DFT results

Crystal	Symmetry	System	Functional	Remark	Result	experiment
Zn3Cd2In2S8	#22	(001)-plane biaxial strain: -3.6%	PET-OMat-S+D3(BJ) (machine-learned potential)	-	atomic volume 22.1 Å^3/atom	-
MgPbZnSe3	#156	constrained to the MgHgZnSe3 lattice	HSE06	without LO-TO splitting	highest phonon wavenumber at q = 0 (without LO–TO splitting) 324 1/cm	-
Na2LaBiS4	P2/m	-	r2SCAN	-	formation energy per atom -1.52 eV atom⁻¹	-
Ag2PbS3	#36	-	r2SCAN	-	atomic volume 25.5 Å^3/atom	-
tetragonal SrRuO3	#140	-	r2SCAN	without LO-TO splitting	highest phonon wavenumber at q = 0 (without LO–TO splitting) 644 1/cm	-
Mg2CdZnTeSe3	Pmm2	-	r2SCAN	-	formation energy per atom -1.04 eV atom⁻¹	-
ZnCd2C3N6	#12	-	r2SCAN	doubtful	directional harmonic mean hole mass ⟨1/m_h*⟩⁻¹ 0.874 m_0	-
Ba2La4SO7	#160	(0001)-plane biaxial strain: +4.5%	PBEsol	-	lowest optical phonon frequency at Γ (imaginary shown as negative) 53.34 1/cm	-
In4GaSb5	#44	-	PBEsol	-	calculated energy band gap 0.00 eV	Ga0.2In0.8Sb (alloy, F-43m): band gap 0.23 eV (polycrystal, 300 K, electrical and optical)
GaAlO3	#161	-	PBEsol	-	atomic volume 9.1 Å^3/atom	-
Ga2Al3As5	I-4m2	-	PET-MAD-S 1.6 (machine-learned potential)	-	atomic volume 22.9 Å^3/atom	-
CaCdOS	P63mc	-	MACE-MPA-0+D3(BJ) (machine-learned potential)	-	Hill shear modulus 29.54 GPa; isotropic Young's modulus in the Voigt–Reuss–Hill (VRH) scheme 77.97 GPa; C11 113.6 GPa; C12 52.65 GPa; C13 48.49 GPa; C33 122.1 GPa	-
MgC2	P42/mnm	+1% biaxial strain in the (001) plane, other dimensions held	HSE06+BSE	-	lowest direct exciton binding energy 0.459 eV; BSE refractive index at 589 nm 2.096	-
C15 LaIr2	-	-	PBEsol	-	crystallographic density D_x 15.60 g cm⁻³; average nearest-neighbor distance 2.856 Å; a 7.638 Å; La-site bond length averaged over the 16 nearest neighbours 3.202 Å	a = 7.688 Å (C15 Cu2Mg type)
Be2SrAs2	#164	-	HSE06	-	calculated minimum direct energy gap 1.700 eV; directional harmonic mean hole mass ⟨1/m_h*⟩⁻¹ 0.232 m_0	-
Li3As	#225	-	PBEsol	-	lattice thermal conductivity at 300 K, averaged over x, y and z 3.006 W/m·K; directionally averaged lattice thermal conductivity at 300 K without isotope scattering 3.031 W/m·K	-
half-Heusler HfIrSb	-	-	r2SCAN	-	directional harmonic mean hole mass ⟨1/m_h*⟩⁻¹ 0.286 m_0; Hill shear modulus 79.37 GPa; isotropic Young's modulus in the Voigt–Reuss–Hill (VRH) scheme 206.3 GPa; C11 269.0 GPa; C12 123.1 GPa	-
K2NiF4-type Rb2MgF4	#139	-	PET-MAD-S 1.6 (machine-learned potential)	-	lattice thermal conductivity at 300 K, averaged over x, y and z 3.043 W/m·K; phonon thermal conductivity perpendicular to the c-axis at 300 K 3.642 W/m·K; lattice thermal conductivity parallel to c (300 K) 1.845 W/m·K; directionally averaged lattice thermal conductivity at 300 K without isotope scattering 3.066 W/m·K	-
Sn6SiO8	#216	P = 5 GPa	MS0	-	atomic volume 16.6 Å^3/atom	Sn6SiO8 (P63mc) at ambient pressure: volume 18.77 Å³/atom (diffraction)
W2IrRh	I4/mmm	-	r2SCAN	-	atomic volume 14.8 Å^3/atom	-
NaLiPbGeS4	#82	-	HSE06	-	crystallographic density D_x 4.109 g cm⁻³; average nearest-neighbor distance 2.418 Å; a 6.829 Å; c lattice constant 7.593 Å; average nearest-neighbor distance around Li (CN = 4) 2.423 Å; average nearest-neighbor distance around Na (CN = 4) 2.713 Å	-
LaRuNAs	#129	-	optB86b-vdW	-	electronic DOS in a window of about ±0.2 eV centered on the Fermi energy 0.441 states/eV per atom	-
Mg7CdO8	#47	-	PBEsol	-	formation energy per atom -2.56 eV atom⁻¹	-
NaLi3Br4	#221	-	PBEsol	doubtful	total (electronic + ionic) dielectric constant 15.5	-
PdSe2	#14	(001) in-plane biaxial strain of +2%, no out-of-plane cell relaxation	optB88-vdW	-	energy relative to the unstrained structure 5.793 meV per atom; average in-plane stress (σ_xx + σ_yy)/2 (tensile > 0) 1.952 GPa	-
Cs2AgInCl6 double perovskite	#225	-	PBEsol	-	lowest optical phonon frequency at Γ (imaginary shown as negative) 35.93 1/cm	-
CaCdOSe	#186	-	HSE06	-	formation energy per atom -1.72 eV atom⁻¹	-
TiHfTaGe6	#3	P = 1.5 GPa	r2SCAN	-	electronic DOS in a window of about ±0.2 eV centered on the Fermi energy 0.281 states/eV per atom	-
Sr2MnSnO6	#87	(001) in-plane biaxial strain of +2.4%, no out-of-plane cell relaxation	LDA+U	-	net spin moment 0.30 Bohr magnetons per atom	-
CdZn3S4	#38	(001)-plane biaxial strain: +0.8%	MS1	-	atomic volume 21.4 Å^3/atom	-
brownmillerite Ba2In2O5	-	(001)-plane biaxial strain: +2%	r2SCAN+D3(BJ)-ATM	-	calculated minimum direct energy gap 1.272 eV	Ba2In2O5 (Ima2): optical gap 2.94 eV (at an unstated temperature, by diffuse reflectance spectroscopy, on a polycrystal)
Cd4Zn4S5Se3	#156	-	PBEsol	without LO-TO splitting	highest phonon wavenumber at q = 0 (without LO–TO splitting) 331 1/cm	-